Calculated properties

TiTaMo2 (Fm-3m) was studied in DFT-r2SCAN, where its atomic volume equals 16.3 Å³ per atom.
Within DFT (LDA), ordered K₀.₅Na₀.₅H (P4/mmm) is found to have a unit-cell parameter a of 3.647 Å, a lattice parameter c of 5.150 Å, a theoretical density of 1.554 g/cm³, an average nearest-neighbor distance of 2.575 Å, a minimum distance from Na to its nearest neighbors of 2.575 Å and a longest Na–X distance (X = first-shell neighbor) of 2.579 Å.
Cs2BaSnBr5Cl (Amm2) was studied in PBE+D3, where its calculated VBM–CBM gap equals 1.89 eV.
ordered AlP₀.₄As₀.₆ (R3m) was studied in DFT-PBEsol, where its enthalpy of formation equals -0.49 eV atom⁻¹.
Ga₂In₂SSe₃ (P3m1) was studied in PBE+D3(BJ), where its conduction-band effective mass equals 0.11 m_0.
In₂NiO₄ (C2) was studied in DFT-r2SCAN, where its largest local spin magnetic moment μ_spin equals 1.650 μ_B.
Ni2AgGe (Fm-3m) (on the lattice of Ni2ZnGe) was studied in DFT-PBEsol, where its single-crystal elastic constant C44 equals 62.63 GPa, its largest local spin magnetic moment μ_spin equals 0.000 μ_B and its Poisson's ratio (Voigt–Reuss–Hill average) equals 0.444.
fluorite-type SrF₂ (+1.6% (110) biaxial strain) was studied in DFT-PBEsol, where its theoretical density equals 4.271 g/cm³, its average nearest-neighbor distance equals 2.497 Å, its minimum distance from F to its nearest neighbors equals 2.497 Å, its longest F–X distance (X = first-shell neighbor) equals 2.529 Å and its strain along the (110) plane normal equals -1.352 %. In experiments on unstrained SrF2 (Fm-3m), the density is 4.24 g/cm³ (293 K).
Within rev-vdW-DF2, FeOCl (P2/c) (+1% uniaxial strain along [100]) is found to have an atomic volume of 16.0 Å³ per atom. In experiments on unstrained FeOCl (Pmmn), the volume is 16.47 Å³/atom (diffraction).
Ge₄N₄OS (Cm) (ε_[010] = +1%, uniaxial) was studied in DFT (LDA), where its atomic volume equals 14.3 Å³ per atom.
Within HSEsol, an atomically thin sheet of SnZrS₄ is found to have an electron affinity of 6.12 eV.
AlScBiLaO₆ (I4̄) was studied in DFT-PBEsol, where its unit-cell parameter a equals 5.480 Å, its lattice parameter c equals 7.850 Å, its theoretical density equals 7.266 g/cm³ and its average nearest-neighbor distance equals 2.025 Å.
In5AlP4As2 (P3m1) was studied in MACE-MPA-0 (machine-learned potential), where its atomic volume equals 26.5 Å³ per atom.
AlSc₂LuN₄ (I4̄m2) was studied in DFT-r2SCAN (remark: doubtful), where its conduction-band effective mass equals 0.25 m_0.
SnIn₃Au₂ (R3m) (+1.5% strain along the [11̄00] axis, no transverse cell relaxation) was studied in PET-OMAD-S (machine-learned potential), where its E_strained − E_unstrained equals 1.368 meV per atom and its stress along the uniaxial loading direction (positive for tension) equals 1.197 GPa.
Within GFN1-xTB (tight binding), ordered W₀.₇₅Mo₀.₂₅Se₂ (Pmm2) (ε_[010] = +3%, uniaxial) is found to have an E_strained − E_unstrained of 3.365 meV per atom and a stress along the uniaxial loading direction (positive for tension) of 1.709 GPa.
SnCdLi₂S₄ (Pmn2₁) (+2.4% (001) biaxial strain) was studied in DFT-PBEsol, where its static dielectric constant equals 8.3.
Within mBJ, Sc4InN5 (I4/mmm) is found to have a conduction-band effective mass of 0.40 m_0.
Sm2Fe15In2 (R-3m) was studied in DFT-PBE, where its atomic volume equals 14.5 Å³ per atom.
Within DFT-PBE, InVCSn (P3m1) (P = 2 GPa) is found to have a D(E) averaged from about 0.2 eV below to about 0.2 eV above E_F of 0.602 states/eV per atom, a spin polarization around the Fermi energy of 27.11 % and a largest local spin magnetic moment μ_spin of 0.250 μ_B.
CoMn (P6̄m2) was studied in DFT (LDA), where its D(E) averaged from about 0.2 eV below to about 0.2 eV above E_F equals 1.232 states/eV per atom and its average Fermi velocity equals 3.326 10⁵ m/s.
InBiNF (P3m1) was studied in PBE+D3(BJ), where its atomic volume equals 19.3 Å³ per atom.
Within DFT-PBEsol, ordered AgCl₀.₅I₀.₅ (R3̄m) (remark: doubtful: the gap is so narrow that the bands may be inverted) is found to have a hole effective mass (harmonic mean over directions) of 0.396 m_0.
ordered AlP₀.₅As₀.₅ (P4̄m2) was studied in DFT (LDA), where its calculated smallest direct gap equals 1.315 eV.